{"compound": "Zr3MoRu2Si3", "space_group": "Amm2", "method": "r²SCAN", "volume [Å3/atom]": 16.1}
{"compound": "chalcopyrite SnCdAs₂", "system": "ε_[100] = -1%, uniaxial", "method": "r²SCAN", "c [Å]": 12.08, "D_calc [g/cc]": 5.584, "nearest-neighbor distance averaged over all atoms [Å]": 2.632, "shortest Cd nearest-neighbour distance [Å]": 2.656, "maximum distance from Cd to its first-shell neighbors [Å]": 2.656, "avg. transverse strain ε_T [%]": 0.376, "observed": "unstrained SnCdAs2 (chalcopyrite, I-42d): a = 6.093, c = 11.936 Å (300 K), density 5.72 g/cm³"}
{"compound": "Sr2Pt6Si", "space_group": "C2/m", "method": "HSE", "remark": "doubtful: it includes the strain energy of another functional's geometry", "formation energy from the elements [eV/atom]": -0.82}
{"compound": "Rh3Zn", "space_group": "Imm2", "system": "-0.75% biaxial strain in the (100) plane", "method": "PET-MAD-S 1.6 (machine-learned potential)", "volume [Å3/atom]": 13.5}
{"compound": "Pt₂NbLi", "space_group": "P4/mmm, No. 123", "method": "GGA-PBEsol", "density of electronic states g(E) within roughly 0.2 eV on either side of the Fermi level [states/eV per atom]": 0.587}
{"compound": "Ga₈Mn₃Hf", "space_group": "P3m1, No. 156", "system": "at 6 gigapascals", "method": "rSCAN", "reflectance R at λ = 589 nm [%]": 63.17, "RI at 589 nm": 3.602, "optical constant k at λ = 589 nm": 4.235, "RI at 193 nm": 0.991, "optical constant k at λ = 193 nm": 2.766}
{"compound": "Pb3Sn2S2Te3", "space_group": "R3m", "method": "LDA", "volume [Å3/atom]": 28.9}
{"compound": "Ni8GaGe2", "space_group": "Immm", "method": "PET-OMat-S (machine-learned potential)", "formation energy from the elements [eV/atom]": -0.25}
{"compound": "ZrW2Se8", "space_group": "P-3m1", "method": "HSE06+D3(BJ)", "calculated energy gap [eV]": 0.83}
{"compound": "BaPd2Cd", "space_group": "Pmmn", "method": "SevenNet-l3i5 (machine-learned potential)", "G_H [GPa]": 15.26, "aggregate Young's modulus Y (VRH) [GPa]": 39.82, "ν (Hill average)": 0.304, "longitudinal sound velocity v_l (polycrystalline) [km/s]": 2.726, "transverse acoustic velocity v_T in polycrystalline form [km/s]": 1.445, "Debye characteristic temperature from elastic data [K]": 161.7}
{"compound": "IrZrSr₂O₆", "space_group": "C2/m, No. 12", "method": "GGA-PBEsol", "net spin moment [μ_B/atom]": 0.06}
{"compound": "UAsSe", "space_group": "I4/mmm, No. 139", "method": "HSE", "net spin moment [μ_B/atom]": 0.85, "observed": "UAsSe (P4/nmm): saturation moment per atom 0.43 μB (4.2 K, spontaneous moment from easy-axis magnetisation)"}
{"compound": "WOs3", "space_group": "Pmmn", "method": "MACE-MPA-0 (machine-learned potential)", "remark": "without LO-TO splitting", "top zone-centre optical mode [cm^-1]": 159}
{"compound": "Zn₃PbS₂Se₂", "space_group": "Cmm2, No. 35", "method": "HSE", "calculated E_g^dir [eV]": 2.548, "hole effective mass (harmonic mean over directions) [m_e]": 0.722}
{"compound": "CoMo₅Ti₂", "space_group": "Pmmm, No. 47", "system": "ε_[100] = +1%, uniaxial", "method": "PBEsol+DMFT", "maximum long-time d-shell magnetic moment in the paramagnetic phase [μB]": 0.500, "instantaneous d-shell moment (maximum over sites) [μB]": 1.766, "mass enhancement m*/m": 1.347}
{"compound": "PbGeIn₂F₁₀", "space_group": "C2, No. 5", "method": "GGA-PBEsol", "volume [Å3/atom]": 16.9}